GGA-PBEsol run on Cs3BrI2 (P4/mmm, No. 123), +0.5% biaxial strain in the (001) plane (remark: without LO-TO splitting) finished: highest phonon wavenumber at q = 0 (without LO–TO splitting) = 87 cm-1
SevenNet-0 (machine-learned potential) run on AgCd (Pm-3m) finished: atomic volume = 20 Å³/atom; vs measured: volume 18.46 Å³/atom (diffraction)
PET-OMAD-S (machine-learned potential) run on Nb6BiSb (Pm-3, No. 200), -0.5% biaxial strain in the (001) plane finished: strain-induced change in total energy = 0.972 meV atom⁻¹, average in-plane normal stress (+ tensile, − compressive) = -1.660 GPa
SevenNet-0 (machine-learned potential) run on Ru2NiCu2 (Immm, No. 71) (remark: doubtful: it relaxed to a cell whose proportions differ from the given one's by over 8%) finished: minimum optical phonon frequency ω_min at the Γ point (imaginary modes negative) = 28.32 cm-1
GGA-PBEsol run on Cs3YBr6 (Fm-3m, No. 225) finished: electron effective mass = 0.39 mₑ
DFT-LDA run on Sc4AsN3 (Cm, No. 8) (remark: without LO-TO splitting) finished: highest phonon wavenumber at q = 0 (without LO–TO splitting) = 605 cm-1
GGA-PBE run on InAl5Sb6 (P31m, No. 157), -1.2% biaxial strain in the (10-10) plane finished: directional harmonic mean hole mass ⟨1/mh*⟩⁻¹ = 0.173 mₑ, strain-induced change in total energy = 2.775 meV atom⁻¹, average in-plane normal stress (+ tensile, − compressive) = -1.192 GPa
SevenNet-0 (machine-learned potential) run on Zn6SeS2Te3 (P31m, No. 157) finished: ΔEf = -0.6 eV per atom
WC run on W3Ni2 (I4/mmm, No. 139) (remark: doubtful: it includes the strain energy of another functional's geometry) finished: ΔEf = 0.0 eV per atom
MS2 run on SrHfO3 (P4/mbm, No. 127) finished: computed band gap = 3.9 eV; vs measured: SrHfO3 (cubic perovskite, Pm-3m): band gap 6.1 eV
GGA-PBEsol run on half-Heusler NiZnSb, +0.5% uniaxial strain along [111] finished: cell parameter a = 5.851 angstrom, crystallographic density Dx = 8.152 g/cc, mean nearest-neighbour (NN) spacing = 2.532 angstrom, distance from nickel to the closest atom in its first coordination shell = 2.532 angstrom, longest Ni–X distance (X = first-shell neighbor) = 2.539 angstrom, average transverse strain = -0.168 %
GGA-PBE run on Ti2MoIrSi4 (Pm), -4.5% biaxial strain in the (001) plane, other dimensions held finished: mean nearest-neighbour (NN) spacing = 2.384 angstrom, distance from molybdenum to the closest atom in its first coordination shell = 2.392 angstrom, longest Mo–X distance (X = first-shell neighbor) = 2.592 angstrom